Computed values

| formula | symmetry | system | method | remark | total magnetic moment per atom [μ_B/atom] | measured |
|---|---|---|---|---|---|---|
| CsMnVCl6 | P312 | - | r2SCAN | - | 0.78 | - |
| RhCo2Ni2Al5 | No. 123 | (110) surface, slab thickness = 4.0 Å | HSE06 | doubtful | 0.29 | - |
| Y2FeGa6 | - | thin film exposing the (111) face, thickness ≈ 15 Å, indices referred to the ordered cell | PBEsol | - | 0.21 | - |
| 2H-VSe2 | No. 194 | free-standing 2D crystal, 2-layer | LDA (VWN) | - | 0.30 | - |
| Ru2RhCo4 | Cm | - | MVS | - | 1.20 | - |
| FeCo5Zn2 | No. 139 | - | LDA | - | 1.20 | - |
| Gd2O3 | - | thin film exposing the (11-20) face, around 7 angstroms thick, outermost gadolinium swapped out for scandium | HISS | - | 1.40 | - |
| SrMnSi | No. 129 | (100) surface, slab thickness = 7.9 Å | PBEsol | - | 0.61 | - |
| EuAu2Ge2 | No. 139 | - | LDA+U+SOC | - | 1.40 | - |
| CoIr5Cu2Al6 | No. 6 | - | r2SCAN | - | 0.18 | - |
| PbMnBr4 | No. 10 | free-standing 2D crystal, 2-layer | r2SCAN+rVV10 | - | 0.83 | - |
| Mn2ZrGe2 | No. 139 | (100) surface, slab thickness = 3.8 Å | LDA | - | 1.45 | - |
| Pd10CdNi | No. 12 | - | AM05 | - | 0.25 | - |
| LaMn6Sn4Ge2 | No. 191 | - | PBEsol | - | 0.93 | - |
| Fe3RuCo2Ni2 | No. 42 | - | PBEsol | - | 1.21 | - |
| SmAu2Si2 | I4/mmm | - | HSE06 | - | 1.19 | - |
| K2PuCl6 | C2/m | (110) surface, 5.9 Å film | BEEF-vdW | - | 0.44 | - |
| Fe4Cu2Al3Ga3 | No. 139 | - | r2SCAN | - | 0.59 | - |
| MnFeHfSi2 | I-4m2 | (100) surface, 7.4 Å film | r2SCAN | - | 0.99 | - |
| Rh5NiAl4 | No. 123 | (110) surface, slab thickness = 4.2 Å | r2SCAN | - | 0.21 | - |
| Y6MnSn2 | - | thin film exposing the (10-10) face, slab thickness of about 14 Å, indexed in the ordered cell, Sn atoms nearest the surface replaced with Pb | HSE06 | - | 0.02 | - |
| GdVO4 | I41/amd | (100) surface, 7.2 Å film | r2SCAN | - | 1.17 | - |
| La2ZnIrO6 | P21/c | - | r2SCAN+D3(BJ) | - | 0.10 | - |
| ScNi5 | No. 65 | - | PBEsol | - | 0.20 | - |
| CoNi | No. 166 | - | HSE06 | doubtful: the run may have ended in a false, metastable or unconverged electronic or spin state | 1.40 | CoNi (alloy, Fm-3m): saturation moment per atom 1.235 μB (magnetic induction) |
| Mn3Rh2Pt | P-3m1 | (10-10) surface, 3.7 Å film | r2SCAN | - | 2.46 | - |
| MnFe3Ni | No. 160 | (11-20) surface, slab thickness = 8.5 Å | r2SCAN | - | 2.46 | - |
| YFePdSi2 | I-4m2 | (100) surface, 7.9 Å film | HSE06 | - | 0.47 | - |
| BaMnPtO6 | No. 149 | (11-20) surface, slab thickness = 5.1 Å | HISS | doubtful: the cells may be in different spin or electronic states, so their differences needn't come from the stated change | 0.33 | - |
| MnPd8 | No. 139 | - | WC | - | 0.54 | - |
| Mn3Zn2Ga2 | No. 12 | (100) surface, slab thickness = 13.4 Å | HSE06 | - | 1.51 | - |
| B19 TiAu | Pmma | - | LDA | - | 0.23 | - |